Simulation summary

Calculations on IrPtCu [P4/nmm] with PBEsol (remark: without LO-TO splitting) yield a highest optical phonon frequency at Γ of 242 cm-1. With r2SCAN, we obtain for Pb3Se4 [Pbam] (remark: without LO-TO splitting) a highest optical phonon frequency at Γ of 162 cm-1. With HSE06+D3(BJ), we obtain for MoVS2Se2 [P3m1] (remark: without LO-TO splitting) a highest optical phonon frequency at Γ of 470 cm-1. With HSE06, we obtain for ordered Mg0.2Cd0.4Zn0.4O [R3m] (ε_biax = -2% in the (10-10) plane) (remark: without LO-TO splitting) a highest optical phonon frequency at Γ of 649 cm-1. Calculations on ordered Zn0.5Hg0.5Se0.25Te0.75 [P3m1] (ε_biax = -0.8% in the (10-10) plane) with PET-MAD-S 1.6 (machine-learned potential) (remark: without LO-TO splitting) yield a highest optical phonon frequency at Γ of 192 cm-1. Calculations on wolframite InTaO4 [P2/c] (+1% (001) biaxial strain, out-of-plane dimension fixed) with PET-OMat-S (machine-learned potential) (remark: without LO-TO splitting) yield a highest optical phonon frequency at Γ of 763 cm-1. Experimentally, unstrained InTaO4 (P2/c) has a highest zone-centre phonon of 829 cm⁻¹ (powder, Raman scattering). With r2SCAN+rVV10, we obtain for Ge3Te4 [R-3m] (remark: without LO-TO splitting) a highest optical phonon frequency at Γ of 203 cm-1. With PBEsol, we obtain for LaNiO3 [Imma] (+0.75% shear deformation between [010] and [001]) (remark: without LO-TO splitting) a highest optical phonon frequency at Γ of 606 cm-1. Calculations on CuInSe2 [P-4m2] with PBEsol (remark: without LO-TO splitting) yield a highest optical phonon frequency at Γ of 207 cm-1. Experiment gives CuInSe2 (I-42d) a highest zone-centre phonon of 212 cm⁻¹ (unpolarised far-infrared reflectivity). With PBEsol, we obtain for VPdSi2 [P4/mmm] (remark: without LO-TO splitting) a highest optical phonon frequency at Γ of 348 cm-1. Calculations on ordered Mg0.2Zn0.8Se0.4Te0.6 [R3m] with PET-OMat-S (machine-learned potential) (remark: without LO-TO splitting) yield a highest optical phonon frequency at Γ of 292 cm-1. With PBEsol, we obtain for zinc-blende BeTe (+1.12% shear deformation between [110] and [001]) (remark: without LO-TO splitting) a highest optical phonon frequency at Γ of 475 cm-1. Measurements on BeTe (F-43m) find a highest zone-centre phonon of 461 cm⁻¹ (film, Raman scattering). Calculations on stannite Cu2HgSiTe4 ([100] axis strained uniaxially by +1.6%) with LDA (remark: doubtful: differences from other cells or methods may come from unequal k-meshes, smearings or other settings; without LO-TO splitting) yield a highest optical phonon frequency at Γ of 350 cm-1. Calculations on Al5N2AsSb2 [R3m] with r2SCAN (remark: doubtful: it relaxed to a cell whose proportions differ from the given one's by over 8%; without LO-TO splitting) yield a highest optical phonon frequency at Γ of 694 cm-1. With r2SCAN+D3(BJ)-ATM, we obtain for Ag2ZnSiS4 [I-42m] (remark: without LO-TO splitting) a highest optical phonon frequency at Γ of 516 cm-1. Calculations on AlBiO3 [C2/m] with PBEsol (remark: without LO-TO splitting) yield a highest optical phonon frequency at Γ of 638 cm-1.